At the GGA-PBEsol level, a neutral Co vacancy in ZrCo3Si2 (space group P6/mmm) (36-atom cell, from the pure elements) shows a defect formation energy of 2.16 eV.

At the DFT-LDA level, Pb6Te3SeBr4 (space group P1) shows a mean electron mass of 0.25 electron masses.

According to HISS, UPtAl (space group P-62m) has a density of states within about 0.4 eV of the Fermi level of 0.401 states/eV per atom, a spin polarisation near the Fermi level of 10.39 % and a largest spin moment on one atom of 2.005 μB. Experimentally, it has an ordered moment of 1.16 μB (for U, 2 K, polarized neutron diffraction).

At the HSEsol level, a (10$\bar{1}$1) slab of Mo$_{6}$Ni$_{7}$ intermetallic (space group R$\bar{3}$m, rhombohedral) (4.0 Å thick layer) shows a calculated band gap of 0.00 eV.

At the r²SCAN+rVV10 level, P substituting for Se in CoSeBr (space group P-1) (1 in 12) shows a net spin moment of the cell of 1 μB and a largest spin moment on one atom of 0.458 μB.

At the GGA-PBEsol level, a neutral vacant Sc site (next to 4 Ag and 9 Sc) in Sc$_{4}$RuAg intermetallic (space group P4/mmm, tetragonal) (pure-element reservoirs, 24-atom supercell) shows a defect formation energy of 1.43 eV.

According to HSE, In2PAs (space group R3) has a calculated gap between filled and empty levels of 0.088 eV.

According to HSE, a (110) slab of TiNb$_{2}$Mo intermetallic (space group Fm$\bar{3}$m, cubic) (6.8 Å thick layer) (remark: doubtful: it includes the strain energy of another functional's geometry) has a surface energy of 2.34 J/m².

At the GFN1-xTB (tight binding) level, GeSi$_{4}$ (space group I$\bar{4}$m2, tetragonal) shows a calculated widest gap near the Fermi level of 0.398 eV and a calculated gap between filled and empty levels of 0.398 eV. Experimentally, Si0.8Ge0.2 (alloy, amorphous) has an optical gap of 1.62 eV (film, hydrogenated (a-Si1-xGex:H), glow discharge).

At the PET-MAD-S 1.6 (machine-learned potential) level, a Pb dopant on a Mg site (3-fold site) in Ba$_{6}$Mg$_{7}$ intermetallic (space group R$\bar{3}$m, rhombohedral) (sublattice concentration 1/14) shows a substitution energy of -1.13 eV.

According to SOGGA, a neutral vacant S site (site 2 of 3) in a sheet of antimony trisulfide (supercell of 30 atoms) has an ionization potential of 4.67 eV.

At the SevenNet-0 (machine-learned potential) level, a (110) slab of Au$_{8}$Ag$_{3}$In$_{2}$ intermetallic (space group Cmmm, orthorhombic) (21.0 Å thick layer) shows a surface energy of 0.61 J/m².